{"compound": "kappa-Fe3AlC", "space_group": "Pm-3m", "method": "rev-vdW-DF2", "remark": "without LO-TO splitting", "top optical phonon [cm-1]": 692}
{"compound": "CoAuAl6", "space_group": "P-6m2", "method": "RPBE", "density of states within about 0.2 eV of the Fermi level [states/eV per atom]": 0.570}
{"compound": "Ga5AlN3Sb3", "space_group": "Pm", "method": "DFT-LDA", "density of states within about 0.4 eV of the Fermi level [states/eV per atom]": 0.137}
{"compound": "Hf2TiNiSi4", "space_group": "Pm", "method": "GGA-PBEsol", "density of states within about 0.2 eV of the Fermi level [states/eV per atom]": 0.492}
{"compound": "FeCoB2", "space_group": "Pmn2_1", "system": "-0.75% (001) biaxial strain", "method": "PET-OMat-S (machine-learned potential)", "energy relative to the unstrained cell [meV/atom]": 1.328, "mean in-plane stress, positive in tension [GPa]": -3.642}
{"compound": "stannite Cu2ZnSiTe4", "space_group": "I-42m", "method": "GGA-PBEsol", "density [g/cm³]": 5.806, "mean distance to the nearest neighbour [Å]": 2.553, "lattice constant a [Å]": 5.949, "lattice constant c [Å]": 11.81, "mean distance from the Zn site to its 4 nearest neighbours [Å]": 2.655, "experimental value": "density 5.77 g/cm³ (stannite, 300 K, X-ray), a = 5.98, c = 11.78 Å (tetragonal)"}
{"compound": "ordered Ba0.5Ca0.5H2", "space_group": "Pmn2_1", "method": "PET-OMat-S (machine-learned potential)", "energy of formation [eV/atom]": -0.50}
{"compound": "T2-Mo5B2Si", "system": "pressure: 10 GPa", "method": "PET-OMat-S (machine-learned potential)", "volume [Å³/atom]": 12.2, "experimental value": "Mo5B2Si (I4/mcm) at ambient pressure: volume 12.46 Å³/atom (diffraction)"}